Simulation summary

Formula & Symmetry & System & experimental value & Method & Remark & Result \\
\hline
cadmium zinc sulfide (CdZn4S5) & Cmc21, no. 36 & - & CdZn4S5 (alloy, F-43m): band gap 3.25 eV (film, 190 nm, optical absorption) & DD-r2SCANH with spin-orbit coupling & - & calculated band gap 3.64 eV \\
GaInCu2Te2Se2 & C2, no. 5 & Na interstitial & - & the study of a defect (r2SCAN+rVV10, against HSE06's band edges) & - & defect's formation energy in mid-gap, under the growth that favours it 1.39 eV; interstitial's formation energy in mid-gap, from its element -0.40 eV \\
PtPb2 intermetallic & I4/mcm, no. 140 & - & - & r2SCAN meta-GGA & - & energy of formation -0.17 eV per atom \\
δ-MoN & P63mc & (10-10) surface & - & r2SCAN meta-GGA & - & adsorption energy of H by r2SCAN -0.72 eV; adsorption energy of OH by r2SCAN -1.71 eV; adsorption energy of H less that of OH by r2SCAN 0.99 eV \\
Hg2Ge2As3P(210) surface & C2, no. 5 & - & - & r2SCAN+rVV10 & - & surface energy 0.68 J/m² \\
Lu7Y8MnO32 & P1, no. 1 & - & - & r2SCAN meta-GGA & - & volume 12.4 Å³ per atom \\
Cr7Ba8SbF40 & P1, no. 1 & - & - & r2SCANh & - & calculated band gap 4.57 eV \\
ruthenium tungsten silicide (Ru2WSi) & P4/mmm, no. 123 & (103) face & - & r2SCAN meta-GGA & - & surface energy 2.56 J/m² \\
DySbTe3(11-20) surface & R3m, no. 160 & - & - & r2SCAN+rVV10 & - & surface energy 0.63 J/m² \\
La2Au6Sn intermetallic & P-3m1, no. 164 & - & - & HSE06 hybrid DFT & - & calculated band gap 0.00 eV \\
scandium gallium nitride (Sc3GaN) & Pm-3m, no. 221 & Cl interstitial & - & GGA-PBEsol & - & binding energy of one added Cl atom -0.84 eV; volume that one added Cl atom takes up 16.2 Å³; change of the cell's net moment with one Cl atom added 0.00 μB \\
Ni6SiS2 & I-4m2 & (001) surface, no spin & - & r2SCAN meta-GGA & - & surface energy 0.85 J/m² \\
titanium iron silicide (Ti2FeSi2) & C2/m, no. 12 & (20-1) face & - & r2SCAN meta-GGA & - & adsorption energy of OH by r2SCAN -1.41 eV; adsorption energy of Cl by r2SCAN -2.01 eV; adsorption energy of Cl less that of OH by r2SCAN -0.602 eV \\
KTaCl6 & R-3 & - & - & r2SCAN+rVV10 & - & bulk modulus 16 GPa \\
NbPr3O4Cl6 & P63/m, no. 176 & - & - & r2SCAN+rVV10 & 4f moments left out & net moment 0.00 μB per atom \\
CuAsSe & Pnma, no. 62 & - & - & r2SCAN+rVV10 & - & shear modulus 27 GPa; Young's modulus 71 GPa \\
KPrSiSe4 & P21 & - & - & r2SCAN meta-GGA & - & shear modulus 13 GPa; Young's modulus 31 GPa \\
In2AgAsS2 & I-4m2, no. 119 & - & - & G0W0 from r2SCAN (with r2SCAN's spin-orbit coupling added) & - & calculated least direct gap by G0W0 with spin-orbit coupling 0.67 eV; calculated excess of the least direct gap over the band gap by G0W0 with spin-orbit coupling 0.00 eV \\
Tl4KSe2I & I4/mcm, no. 140 & - & - & r2SCAN+rVV10 & - & shear modulus 12 GPa; Young's modulus 31 GPa \\
nickel silicide (Ni3Si4) & Pnma, no. 62 & (412) face, nonmagnetic calculation & - & r2SCAN meta-GGA & - & work function 4.77 eV \\
copper magnesium aluminum telluride (CuMg2AlTe4) & Pmn21, no. 31 & - & - & r2SCAN+rVV10 & - & volume 30.2 Å³ per atom \\
barium metatantalate & P-31m, no. 162 & - & BaTa2O6 (tetragonal, P4/mbm): band gap 3.8 eV & HSE06 hybrid DFT & - & calculated least direct gap 6.13 eV \\
quadruple perovskite Mn4Cu3YO12 & - & - & - & r2SCAN meta-GGA & - & density 6.07 g/cm³; energy above competing phases 5 meV/atom; cohesive energy 5.06 eV/atom; states at Fermi level 0.20 per eV per atom \\
Ti2Ag intermetallic & I4/mmm, no. 139 & - & - & GGA-PBEsol & - & calculated band gap 0.00 eV \\